Calculations on Mn₂PI [P3m1] with rev-vdW-DF2 yield a cell length a of 3.954 Å, a c-axis lattice parameter of 6.825 Å, a ρ_calc of 4.812 g/cm^3 and a ⟨dNN⟩ of 2.386 Å. Calculations on Ba₂TiMoO₆ [P4/mmm] (under biaxial strain of -1.5% in the (001) plane) with GGA-PBE yield a cell length a of 3.965 Å, a c-axis lattice parameter of 8.239 Å, a ρ_calc of 6.595 g/cm^3, a ⟨dNN⟩ of 2.158 Å, a minimum first-shell distance around Mo of 1.983 Å and a distance from Mo to its farthest first-shell neighbor of 2.081 Å. Calculations on FeCo3PtNi3 [P4mm] (+1% uniaxial strain along [001]) with GGA-PBE yield a cell length a of 3.596 Å, a c-axis lattice parameter of 7.238 Å, a ρ_calc of 10.71 g/cm^3, a ⟨dNN⟩ of 2.518 Å, a minimum first-shell distance around Ni of 2.506 Å and a distance from Ni to its farthest first-shell neighbor of 2.616 Å. With PBE+D3(BJ), we obtain for NbW₃Se₅Te₃ [Cm] (under biaxial strain of +2% in the (100) plane) a cell length a of 26.41 Å, a b-axis lattice constant of 3.467 Å, a c-axis lattice parameter of 6.005 Å, a ρ_calc of 8.823 g/cm^3, a ⟨dNN⟩ of 2.600 Å and a minimum first-shell distance around Te of 2.720 Å. Calculations on ZrNi₄As₂ [P4₂/mnm] (under biaxial strain of +2% in the (001) plane) with GGA-PBEsol yield a cell length a of 7.132 Å, a c-axis lattice parameter of 3.642 Å, a ρ_calc of 8.530 g/cm^3, a ⟨dNN⟩ of 2.408 Å, a minimum first-shell distance around Zr of 2.842 Å and a distance from Zr to its farthest first-shell neighbor of 3.151 Å. With r²SCAN, we obtain for Hf₃Ti₂Ga₃ [P6₃/mcm] a cell length a of 7.822 Å, a c-axis lattice parameter of 5.443 Å, a ρ_calc of 9.678 g/cm^3, a ⟨dNN⟩ of 2.722 Å, a minimum first-shell distance around Ti of 2.721 Å and a distance from Ti to its farthest first-shell neighbor of 2.753 Å. With GGA-PBEsol, we obtain for Ti2HfCN2 [I4mm] (-1.2% biaxial strain in the (001) plane) a cell length a of 3.032 Å, a c-axis lattice parameter of 13.21 Å, a ρ_calc of 8.592 g/cm^3, a ⟨dNN⟩ of 2.101 Å, a minimum first-shell distance around Hf of 2.145 Å and a distance from Hf to its farthest first-shell neighbor of 2.243 Å. Calculations on RuNiGe₂ [Pmc2₁] (under biaxial strain of -1.2% in the (001) plane) with r²SCAN yield a cell length a of 3.123 Å, a b-axis lattice constant of 6.119 Å, a c-axis lattice parameter of 5.781 Å, a ρ_calc of 9.171 g/cm^3, a ⟨dNN⟩ of 2.383 Å and a minimum first-shell distance around Ni of 2.356 Å. Calculations on BiInGa₂O₆ [R3] with GGA-PBE yield a cell length a of 5.413 Å, a c-axis lattice parameter of 14.69 Å, a ρ_calc of 7.474 g/cm^3 and a ⟨dNN⟩ of 2.047 Å. With GGA-PBEsol, we obtain for Au₃InBi [P2/m] a cell length a of 6.015 Å, a b-axis lattice constant of 4.758 Å, a c-axis lattice parameter of 7.800 Å, a ρ_calc of 13.62 g/cm^3, a ⟨dNN⟩ of 2.785 Å and an angle between the a and c axes of the conventional cell of 91.80 degrees. Calculations on GaAl2As3 [Cm] (Cm order with 39% unlike pairs) with r²SCAN yield a cell length a of 13.31 Å, a b-axis lattice constant of 4.014 Å, a c-axis lattice parameter of 11.34 Å, a ρ_calc of 4.223 g/cm^3, a ⟨dNN⟩ of 2.455 Å and an angle between the a and c axes of the conventional cell of 115.2 degrees. Calculations on ordered CsPbCl₁.₅Br₁.₅ [P4̄m2] (at a pressure of 4 GPa) with GGA-PBEsol yield a cell length a of 5.481 Å, a c-axis lattice parameter of 11.11 Å, a ρ_calc of 5.108 g/cm^3, a ⟨dNN⟩ of 2.932 Å, a minimum first-shell distance around Cl of 2.693 Å and a distance from Cl to its farthest first-shell neighbor of 2.755 Å. Calculations on ordered MoS₀.₅Se₁.₅ [P3m1] (under biaxial strain of +1% in the (0001) plane) with rev-vdW-DF2 yield a cell length a of 3.300 Å, a c-axis lattice parameter of 12.78 Å, a ρ_calc of 6.347 g/cm^3, a ⟨dNN⟩ of 2.505 Å, a minimum first-shell distance around Mo of 2.432 Å and a distance from Mo to its farthest first-shell neighbor of 2.548 Å. Calculations on ordered Sn₀.₃₇₅Si₀.₁₂₅Ge₀.₅ [P3m1] (under biaxial strain of -2.4% in the (112̄0) plane) with GGA-PBEsol yield a cell length a of 4.157 Å, a c-axis lattice parameter of 13.52 Å, a ρ_calc of 5.427 g/cm^3, a ⟨dNN⟩ of 2.493 Å, a minimum first-shell distance around Sn of 2.577 Å and a distance from Sn to its farthest first-shell neighbor of 2.782 Å. With GGA-PBE, we obtain for CaMg₂Bi₂ [P3̄m1] a cell length a of 4.787 Å, a c-axis lattice parameter of 7.726 Å, a ρ_calc of 5.487 g/cm^3 and a ⟨dNN⟩ of 3.023 Å. When CaMg2Bi2 (P-3m1) is measured, a = 4.724 Å (trigonal CaAl2Si2-type, 300 K, powder XRD) and the density is 5.8 g/cm³ (Al2CaSi2 type, direct density measurement). Calculations on Ag₅Ge₂ [R3̄m] (under biaxial strain of -0.5% in the (101̄0) plane) with GGA-PBEsol yield a cell length a of 4.481 Å, a c-axis lattice parameter of 21.59 Å, a ρ_calc of 9.138 g/cm^3, a ⟨dNN⟩ of 2.652 Å, a minimum first-shell distance around Ag of 2.611 Å and a distance from Ag to its farthest first-shell neighbor of 3.481 Å. With GGA-PBE, we obtain for TiSiC₂ [P3m1] a cell length a of 3.212 Å, a c-axis lattice parameter of 10.60 Å, a ρ_calc of 3.506 g/cm^3, a ⟨dNN⟩ of 1.942 Å, a minimum first-shell distance around Ti of 1.993 Å and a distance from Ti to its farthest first-shell neighbor of 2.097 Å. With DFT-LDA, we obtain for CoCdSb₂S₂ [Pm] (under biaxial strain of -1% in the (001) plane) a cell length a of 5.110 Å, a b-axis lattice constant of 3.682 Å, a c-axis lattice parameter of 6.256 Å, a ρ_calc of 6.759 g/cm^3, a ⟨dNN⟩ of 2.387 Å and a minimum first-shell distance around Cd of 2.556 Å. With PBE+U, we obtain for Mg₂CoGe₂O₇ [P4̄2₁m] a cell length a of 7.819 Å and a c-axis lattice parameter of 5.104 Å. Calculations on La6Ni6As17 [I-43m] with GGA-PBE yield a cell length a of 10.66 Å. Calculations on MnFe2 [Cmmm] with GGA-PBE yield a cell length a of 3.998 Å, a b-axis lattice constant of 8.377 Å, a c-axis lattice parameter of 4.017 Å, a ρ_calc of 8.227 g/cm^3, a ⟨dNN⟩ of 2.428 Å and a minimum first-shell distance around Mn of 2.411 Å. With GGA-PBE, we obtain for NaNdZr₂O₆ [Fm3̄m] (at a pressure of 10 GPa) a cell length a of 8.119 Å, a ρ_calc of 5.532 g/cm^3, a ⟨dNN⟩ of 2.198 Å, a minimum first-shell distance around Nd of 2.870 Å, a distance from Nd to its farthest first-shell neighbor of 2.870 Å and a relative volume change of -5.574 %. Calculations on ordered Sn₁.₅Ge₁.₅As₄ [R3̄m] (at a pressure of 2 GPa) with r²SCAN yield a cell length a of 7.879 Å, a c-axis lattice parameter of 18.60 Å, a ρ_calc of 5.846 g/cm^3, a ⟨dNN⟩ of 2.540 Å, a minimum first-shell distance around Ge of 2.453 Å and a distance from Ge to its farthest first-shell neighbor of 2.607 Å. Calculations on HfTa2W2C5 [Imm2] (+1.2% uniaxial strain along [010]) with r²SCAN yield a cell length a of 3.140 Å, a b-axis lattice constant of 4.512 Å, a c-axis lattice parameter of 15.71 Å, a ρ_calc of 14.45 g/cm^3, a ⟨dNN⟩ of 2.206 Å and a minimum first-shell distance around W of 2.187 Å. Calculations on AuAg₉In₂ [Cmmm] (at a pressure of 3 GPa) with r²SCAN yield a cell length a of 5.778 Å, a b-axis lattice constant of 17.52 Å, a c-axis lattice parameter of 4.161 Å, a ρ_calc of 11.02 g/cm^3, a ⟨dNN⟩ of 2.881 Å and a minimum first-shell distance around In of 2.889 Å. Calculations on PdSn₄ [Ccce] (under biaxial strain of -1.5% in the (100) plane) with GGA-PBE yield a cell length a of 6.619 Å, a b-axis lattice constant of 11.49 Å, a c-axis lattice parameter of 6.432 Å, a ρ_calc of 7.891 g/cm^3, a ⟨dNN⟩ of 2.809 Å and a minimum first-shell distance around Pd of 2.809 Å. As measured, PdSn4 (Ccce) has a = 6.441 Å (298 K, Bond X-ray diffractometry, on the paper's own axes). With GGA-PBE, we obtain for CoNiO₂ [P2/m] a cell length a of 3.032 Å, a b-axis lattice constant of 2.896 Å, a c-axis lattice parameter of 4.253 Å, a ρ_calc of 6.654 g/cm^3, a ⟨dNN⟩ of 2.096 Å and an angle between the a and c axes of the conventional cell of 90.13 degrees. Calculations on GdSO₄F [Pnma] with PBE+U yield a cell length a of 8.534 Å, a b-axis lattice constant of 7.096 Å and a c-axis lattice parameter of 6.507 Å. In the lab, GdSO4F (Pnma) shows a = 8.436, b = 7.018, c = 6.434 Å (single crystal, single-crystal structure determination, on the paper's own axes). Calculations on ordered InAs₀.₅Sb₀.₅ [P3m1] with GGA-PBE yield a cell length a of 4.525 Å, a c-axis lattice parameter of 7.450 Å, a ρ_calc of 5.358 g/cm^3, a ⟨dNN⟩ of 2.734 Å, a minimum first-shell distance around In of 2.689 Å and a distance from In to its farthest first-shell neighbor of 2.878 Å. Calculations on β-sodium tetrathiophosphate (uniaxially strained by +3% along [111]) with GGA-PBEsol yield a cell length a of 6.928 Å, a ρ_calc of 2.281 g/cm^3, a ⟨dNN⟩ of 2.339 Å, a minimum first-shell distance around S of 2.059 Å, a distance from S to its farthest first-shell neighbor of 2.073 Å and a mean lateral strain ε_lat of -1.298 %. Experiment gives unstrained Na3PS4 (I-43m) a = 6.978 Å (powder). Experiment gives unstrained Na3PS4 (cubic, I-43m) a density of 2.2 g/cm³ (approximate value). Calculations on Ba2SrSi6N2O12 [P3] (at 3 GPa) with r²SCAN yield a cell length a of 7.423 Å, a c-axis lattice parameter of 6.244 Å, a ρ_calc of 4.184 g/cm^3, a ⟨dNN⟩ of 1.759 Å, a minimum first-shell distance around Si of 1.582 Å and a distance from Si to its farthest first-shell neighbor of 1.726 Å. With GGA-PBE, we obtain for GaAl₂Sb₃ [Imm2] a cell length a of 4.408 Å, a b-axis lattice constant of 13.21 Å, a c-axis lattice parameter of 6.219 Å, a ρ_calc of 4.484 g/cm^3, a ⟨dNN⟩ of 2.694 Å and a minimum first-shell distance around Ga of 2.692 Å.